Simulation summary

## HfSi2Ti (space group P21/m), ε_biax = +1% in the (100) plane
GGA-PBEsol results
volume: 16.0 Å^3/atom

## AlBN2 (space group R3m), ε_biax = -2% in the (0001) plane
TPSS results
volume: 8.0 Å^3/atom

## N2NbRu (space group P4/mmm), lattice parameters set to TaNbN2 values
GGA-PBE results
average distance from each atom to its closest neighbor: 2.208 Å
mean Ru-site bond distance (CN = 6): 2.209 Å

## CaInN2Tl (space group Cm)
GGA-PBEsol results
remark: doubtful: the gap is so narrow that the bands may be inverted
CBM effective mass: 0.07 m₀

## cubic perovskite CsF3Sn
PET-OMat-S (machine-learned potential) results
longitudinal sound velocity v_l (polycrystalline): 3.718 km s⁻¹
transverse sound velocity v_t of the polycrystalline aggregate: 1.917 km s⁻¹
Debye temperature from elastic constants: 227.5 K

## AlGa7P8 (space group P3m1), ε_biax = -2% in the (0001) plane
GGA-PBEsol results
length of lattice vector a: 3.758 Å
c lattice constant: 25.49 Å
crystallographic density D_x: 4.063 g/cc
average distance from each atom to its closest neighbor: 2.323 Å
shortest center-to-vertex distance in the P coordination polyhedron: 2.322 Å
longest P bond length in the first coordination shell: 2.369 Å

## PbGeBr4 (space group C2/m)
PET-OMat-S (machine-learned potential) results
formation enthalpy: -0.77 eV per atom

## Ba2Cu3O7Sc (space group Pmmm), external pressure of 8 GPa
MACE-MPA-0 (machine-learned potential) results
volume: 12.4 Å^3/atom

## CrLiO2 (space group C2/m)
GGA-PBEsol results
volume: 8.5 Å^3/atom
measured: CrLiO2 (R-3m): volume 8.76 Å³/atom (diffraction)

## Al2BFe3 (space group P4332)
GGA-PBE results
magnetic moment: 0.81 Bohr magnetons per atom

## trigonal F6GeK2, uniaxial strain ε = +0.5% along [0001]
MACE-MPA-0+D3(BJ) (machine-learned potential) results
volume: 14.5 Å^3/atom
measured: unstrained F6GeK2 (P-3m1): volume 14.13 Å³/atom (diffraction)

## O8Ru2TiW (space group P2/m), +1.5% uniaxial deformation along [001], cell otherwise fixed
r²SCAN results
average distance from each atom to its closest neighbor: 1.951 Å
shortest center-to-vertex distance in the Ti coordination polyhedron: 1.933 Å
longest Ti bond length in the first coordination shell: 2.017 Å